Simulation summary

formula  space group  system  functional  magnetization M [μ_B/atom]  experiment
VCl2  C2/m  +4.5% shear strain between [010] and [001]  PBE+D3(BJ)  0.00  -
CoHfSi  Pnma  -  GGA-PBE  0.00  -
WZrCuO6  P42nm  -  HSE  0.11  -
K2OsF5Br  I4mm  -  GGA-PBE  0.22  -
Mn2ZnSe4  Fd-3m  -  DFT-LDA  0.96  -
MgCoTi2O6  R3  on the lattice of MgMnTi2O6  GGA-PBE  0.30  -
CrHgNa4O5  Cmcm  -  r²SCAN  0.18  -
AlFeF5  Immm  +1.5% uniaxial strain along [010]  GGA-PBEsol  0.57  -
NiMgNaF6  P-31c  -  PBE+U  0.00  -
Na4BaGdSi8  Ima2  -  PBE+U  0.57  -
IrRuNa4O6  C2  -  vdW-DF-cx  0.25  -
VHf3CN3  Amm2  spins alternating (100) planes  optB88-vdW  0.00  -
B20 MnSi  P213  +1% biaxial strain in the (001) plane  PW91  0.46  unstrained MnSi (cubic B20, P213): saturation moment per atom 0.2 μB (single crystal, SQUID magnetometry)
Cd2Cu3Co3N2  P-4m2  +2.4% biaxial strain in the (001) plane, other dimensions held  GGA-PBEsol  0.21  -
OsZnBa2O6  Fm-3m  -  r²SCAN  0.20  -
MnFePtNi9  P4mm  -  r²SCAN  1.14  -
AlCo2La2As  P4mm  +1.5% biaxial strain in the (001) plane  GGA-PBE  0.18  -
Ni3ZnO4  R-3m  -2% biaxial strain in the (0001) plane  vdW-DF  0.00  -
PrOCl  P4/nmm  +3% biaxial strain in the (001) plane, other dimensions held  DFT-LDA  0.67  -
GaMn3N  P4/mmm  on the lattice of Mn3NiN  optB86b-vdW  0.00  -
FeNi  P4mm  started as P4mm  GGA-PBE  1.60  Fe0.5Ni0.5 (alloy, Fm-3m): saturation moment per atom 1.65 μB (magnetisation)
BaFe2N2O8  P1  -  r²SCAN  0.61  -
CrCs2Cl4  I4/mmm  -  DFT-LDA  0.57  -
Co4WTi  F-43m  +1.5% biaxial strain in the (111) plane  GGA-PBE  0.30  -